Simulation summary

Task: estimate the PET-MAD-S 1.6 (machine-learned potential) result for Ni₂Cu₃ (space group C2/m, No. 12) (+1.5% (100) biaxial strain).
Answer: average volume per atom 11.1 Å³/atom

Q: What does rev-vdW-DF2 give for PbSiCSn (space group P3m1, No. 156)?
A: The average volume per atom is 20.3 Å³/atom.

Task: estimate the PBE+D3(BJ) result for ordered In₀.₅Ga₀.₅Te (space group P6₃mc, No. 186).
Answer: average volume per atom 32.8 Å³/atom

Task: estimate the PET-OMat-S (machine-learned potential) result for LaTaSe₄ (space group Cmc2₁, No. 36) (at a pressure of 0.5 GPa).
Answer: average volume per atom 26.5 Å³/atom

Task: estimate the PBE result for PtNiSi₂ (space group Pmc2₁, No. 26) (+1% uniaxial strain parallel to [010]).
Answer: average volume per atom 13.8 Å³/atom

Task: estimate the PBEsol result for AgLi₃Se₂ (space group R-3m, No. 166).
Answer: average volume per atom 16.9 Å³/atom

Q: What does revPBE give for K₂NbBiO₆ (space group Fm-3m, No. 225)?
A: The average volume per atom is 14.6 Å³/atom.

Q: What does SCAN give for LiIrAl₂ (space group Fm-3m, No. 225)?
A: The average volume per atom is 13.3 Å³/atom.
In the lab, it shows a volume of 13.54 Å³/atom (diffraction).

Task: estimate the PBE result for CSiO₄ (space group P6₃, No. 173).
Answer: average volume per atom 11.7 Å³/atom

Q: What does PBEsol give for CaMnBi2 (space group I-4m2) (+4.5% uniaxial strain along [100])?
A: The average volume per atom is 26.5 Å³/atom.
Experiment gives unstrained CaMnBi2 (P4/nmm) a volume of 28.05 Å³/atom (diffraction).

Q: What does LDA give for BaFCl (space group F-43m, No. 216)?
A: The average volume per atom is 25.5 Å³/atom.
In the lab, BaFCl (P4/nmm) shows a volume of 23.56 Å³/atom (diffraction).

Task: estimate the r2SCAN result for ordered GaP₀.₅As₀.₅ (space group Pmn2₁, No. 31) (+2% (001) biaxial strain).
Answer: average volume per atom 22.2 Å³/atom

Q: What does SevenNet-0 (machine-learned potential) give for Tl3SbS3 (space group R3m)?
A: The average volume per atom is 30.1 Å³/atom.

Task: estimate the PBE+U result for Sb₂TaVO₈ (space group P-1, No. 2).
Answer: average volume per atom 14.3 Å³/atom

Task: estimate the PBE+D3(BJ) result for AlB₅P₆ (space group Amm2, No. 38).
Answer: average volume per atom 16.3 Å³/atom

Task: estimate the LDA result for β-GaS (space group P6₃/mmc, No. 194) (-1.5% (0001) biaxial strain).
Answer: average volume per atom 20.2 Å³/atom
In experiments on unstrained GaS (P63/mmc), the volume is 21.57 Å³/atom (diffraction).

Task: estimate the PET-OMAD-S+D3(BJ) (machine-learned potential) result for Zr3TiO8 (space group I-42m).
Answer: average volume per atom 10.7 Å³/atom

Q: What does SevenNet-l3i5 (machine-learned potential) give for BaSnZr₂O₆ (space group Pmm2, No. 25)?
A: The average volume per atom is 15.4 Å³/atom.

Task: estimate the PBEsol result for SnSi₂ (space group C2/m, No. 12).
Answer: average volume per atom 23.9 Å³/atom

Task: estimate the PBEsol result for Mn₂P (space group P-62m, No. 189).
Answer: average volume per atom 11.1 Å³/atom
In experiments on Mn2P (P-62m), the volume is 12.26 Å³/atom (diffraction).

Task: estimate the PBE result for PtNiSi (space group F-43m, No. 216).
Answer: average volume per atom 14.8 Å³/atom

Task: estimate the PBE+U result for AgCoFeF₆ (space group P4₂nm, No. 102).
Answer: average volume per atom 13.7 Å³/atom

Task: estimate the PBE result for Al₂CO (space group P-6m2, No. 187).
Answer: average volume per atom 10.7 Å³/atom

Q: What does Buckingham (force field) give for TiO₂-II (space group Pbcn, No. 60)?
A: The average volume per atom is 10.0 Å³/atom.
Experiment gives TiO2 (P42/mnm) a volume of 10.39 Å³/atom (300 K, diffraction).